[DFT-HSE06] W3MoC4 (Amm2): calculated band gap = 0.00 eV
[HSE12s] NiAu3 (P4/mmm, no. 123): DOS near E_F (about ±0.2 eV) = 0.306 states/eV per atom, average Fermi velocity = 8.194 10⁵ m/s
[r²SCAN50] RbAg3Se2 (P-3m1, no. 164), on the lattice of CsAg3Se2: calculated lowest direct bandgap = 5.368 eV
[DFT-r2SCAN] Zr4C3P (Pm-3m, no. 221): V/N = 14.5 A^3/atom
[DFT-r2SCAN] CaLu2O4 (Fd-3m, no. 227): lattice parameter along the a axis = 9.426 angstrom, mass per unit volume = 7.202 g/cc, mean nearest-neighbour (NN) spacing = 2.239 angstrom; vs lab value: CaLu2O4 (CaFe2O4 type, Pnma): density 8.09 g/cm³ (single crystal, X-ray diffraction)
[DFT-r2SCAN] Au2S (Pn-3m, no. 224), -0.8% uniaxial strain along [111]: V/N = 24.5 A^3/atom; vs lab value: unstrained Au2S (Pn-3m): volume 21.09 Å³/atom (diffraction)
[HSE12] NbCoNiSi2 (I-4m2): total magnetic moment per atom = 0.40 μB/atom
[DFT-r2SCAN] Na3VS2Se2 (Fmm2, no. 42): E_form = -1.17 eV/atom
[DFT-r2SCAN] Cu2GaAl3 (P-4m2): V/N = 15.7 A^3/atom
[SCAN+rVV10] Li3ReO4 (I-42m): calculated band gap = 0.94 eV
[DFT-PBEsol] RbCrF6 (R-3, no. 148): total magnetic moment per atom = 0.12 μB/atom
[DFT-PBEsol] RuCoNiAl3 (P4mm, no. 99): V/N = 12.1 A^3/atom
[DFT-PBEsol] InAl3AsSb3 (Amm2): bulk elastic modulus = 54 GPa
[MACE-MPA-0 (machine-learned potential)] ScZrP2 (R-3m): bulk elastic modulus = 109 GPa
[DFT-PBEsol] Ca2SnSiAs4 (I-4, no. 82) (remark: without LO-TO splitting): maximum zone-center phonon frequency (no LO-TO splitting) = 406 cm-1
[DFT-HSE06] Mg4ScAg (P4/mmm, no. 123): E_form = -0.09 eV/atom
[PET-OMat-S (machine-learned potential)] chalcopyrite AgGaS2 (remark: without LO-TO splitting): maximum zone-center phonon frequency (no LO-TO splitting) = 333 cm-1; vs lab value: highest zone-centre phonon 368 cm⁻¹ (a transverse E mode)
[HISS] SrZnSi (P6_3/mmc, no. 194): DOS near E_F (about ±0.2 eV) = 0.095 states/eV per atom
[r²SCAN+D3(BJ)+SOC] Mg3AuZn2 (P4/mmm, no. 123): V/N = 16.9 A^3/atom
[DFT-PBEsol] Ca2In4S5O3 (Cm, no. 8) (remark: doubtful): ε(0) = 14.9
[r²SCAN+D3(BJ)-ATM] Ga4Sb3As (Cm): V/N = 26.9 A^3/atom
[rev-vdW-DF2] GeSe2 (C222), on the lattice of SiSe2: DOS near E_F (about ±0.2 eV) = 0.221 states/eV per atom, average Fermi velocity = 2.799 10⁵ m/s
[DFT-PBEsol] In4BAs2PSb2 (Cm), -2.4% biaxial strain in the (001) plane (remark: without LO-TO splitting): maximum zone-center phonon frequency (no LO-TO splitting) = 584 cm-1
[DFT-r2SCAN] YIn2Ga2 (I4/mmm) (remark: without LO-TO splitting): maximum zone-center phonon frequency (no LO-TO splitting) = 190 cm-1
[GAM] In2Ga2BAs5 (I-4m2), +4.5% uniaxial strain along [110]: V/N = 25.1 A^3/atom
[PBEsol+DMFT] TaNb2Mo5 (I4/mmm, no. 139): largest screened d-shell local moment in the paramagnetic phase = 0.089 μB, largest instantaneous d-shell magnetic moment = 1.756 μB, quasi-particle mass in units of the bare band mass = 1.087
[DFT-HSE06] TiCrC2 (R3m, no. 160): lowest optical-branch frequency at the BZ center (negative for an imaginary mode) = 274.9 cm-1
[HISS+SOC] alpha-VIr (Cmmm, no. 65): DOS near E_F (about ±0.2 eV) = 0.100 states/eV per atom
[DFT-r2SCAN] scrutinyite-type SnO2, +2.4% biaxial strain in the (001) plane (remark: without LO-TO splitting): maximum zone-center phonon frequency (no LO-TO splitting) = 709 cm-1; vs lab value: unstrained SnO2 (rutile, P42/mnm): highest zone-centre phonon 777 cm⁻¹ (single crystal, B2g mode)
[r²SCAN+D3(BJ)] Ti6Al2N (Fm-3m): DOS near E_F (about ±0.2 eV) = 1.253 states/eV per atom
[DFT-r2SCAN] KInH2 (Cmcm, no. 63): maximum phonon frequency at Γ (simulation cell) = 1503 cm-1
[PET-MAD-S 1.6 (machine-learned potential)] CaLuS2 (P4/mmm, no. 123) (remark: without LO-TO splitting): maximum zone-center phonon frequency (no LO-TO splitting) = 311 cm-1